Simulation summary

1. VH2 (Fm-3m), on the lattice of TiH2: PBEsol largest spin moment on one atom 0.000 μB, Poisson's ratio (Hill average) 0.196, longitudinal speed of sound in a polycrystal 6.914 km/s, transverse speed of sound in a polycrystal 4.252 km/s, elastic Debye temperature 730.8 K
2. AlInN<sub>3</sub>Y (I4mm, tetragonal), at 5 GPa: PBEsol volume 12 Å³ per atom
3. SnBiSbS4, sheet: LDA (remark: doubtful) electron affinity 5.4 eV
4. Al<sub>2</sub>NP (P-4m2, tetragonal), on the lattice of Ga2PN: revPBE density of states at the Fermi level 0.070 states/eV per atom
5. La<sub>3</sub>O<sub>6</sub>Y (P3m1, trigonal): revPBE (remark: doubtful) hole mass (harmonic mean over directions) 2.485 m_e
6. ordered In<sub>0.5</sub>Ga<sub>0.5</sub>P<sub>0.5</sub>Sb<sub>0.5</sub> (P3m1, trigonal), -0.8% biaxial strain in the (0001) plane: PBE calculated band gap 0.0 eV
7. C<sub>2</sub>N<sub>3</sub>Nb<sub>4</sub>Zr (R3m, rhombohedral), -0.8% biaxial strain in the (0001) plane: PBEsol strain normal to the (0001) plane 0.766 %
8. CrFeSeTe (P3m1, trigonal): LDA net moment 1.0 μB per atom
9. C<sub>3</sub>Hf<sub>2</sub>Zr (C2/m, monoclinic): r2SCAN density of states within about 0.4 eV of the Fermi level 0.125 states/eV per atom, energy relative to the P2/m order -1.382 meV/atom
10. ordered MoS<sub>1.5</sub>Se<sub>0.5</sub> (P3m1, trigonal), +2.4% shear strain between [11-20] and [0001]: PBE+D3(BJ) (remark: doubtful) mean electron mass 0.57 electron masses
11. WSi2 (Fm-3m): PBE energy of formation 0.5 eV per atom [experiment: WSi2 (I4/mmm): formation enthalpy -94.1 kJ/mol (298 K)]
12. TaAlK4Cl12 (#166), +2.4% (10-10) biaxial strain: MACE-MPA-0 (machine-learned potential) (remark: doubtful: it relaxed to a cell whose proportions differ from the given one's by over 8%) energy relative to the unstrained cell 0.701 meV/atom, mean in-plane stress, positive in tension 0.183 GPa
13. HfO<sub>4</sub>Si (P-3m1, trigonal): PBEsol calculated band gap 4.0 eV [experiment: HfO4Si (amorphous): band gap 6.0 eV]
14. ZB AsGa: PBEsol+D3(BJ) Poisson's ratio (Hill average) 0.245, Vickers hardness (empirical estimate) 6.662 GPa, longitudinal speed of sound in a polycrystal 4.899 km/s, transverse speed of sound in a polycrystal 2.845 km/s, elastic Debye temperature 335.3 K [experiment: Poisson's ratio 0.29 (sphalerite), Vickers hardness 6.8 GPa (load 0.5 N, 295 K), longitudinal speed of sound 5150 m/s, transverse speed of sound 3.35 km/s (single crystal, 300 K, piezoelectrically active shear mode), Debye temperature 344 K (cubic)]
15. KLaO<sub>6</sub>Ti<sub>2</sub> (Amm2, orthorhombic), -1% biaxial strain in the (001) plane: PET-MAD-S 1.6 (machine-learned potential) energy relative to the unstrained cell 2.718 meV/atom, mean in-plane stress, positive in tension -3.725 GPa
16. BiSbSe<sub>3</sub>, ultrathin sheet: PBE+D3(BJ) calculated band gap 0.7 eV